r2SCAN predicts that O4 V2 Zr1 (Imma) (with the lattice vectors of TiV2O4) has a net spin moment of 0.00 μB/atom.

HSE06 gives ilmenite NiTiO3 (R-3) (+4.5% uniaxial strain along [1-100], other dimensions held) (remark: not the ground state) a net spin moment of 0.40 μB/atom. Experimentally, unstrained NiTiO3 (R-3) has a saturation moment per atom of 0.446 μB (in a saturating field, 1.5 K, pulsed-field magnetisation).

r2SCAN predicts that hexagonal FeGe (P6/mmm) has a net spin moment of 1.10 μB/atom. As measured, FeGe (cubic B20, P213) has a saturation moment per atom of 0.5 μB.

r²SCAN+rVV10 gives CoPtF6 (R-3) (+1.6% biaxial strain in the (10-10) plane) a net spin moment of 0.38 μB/atom.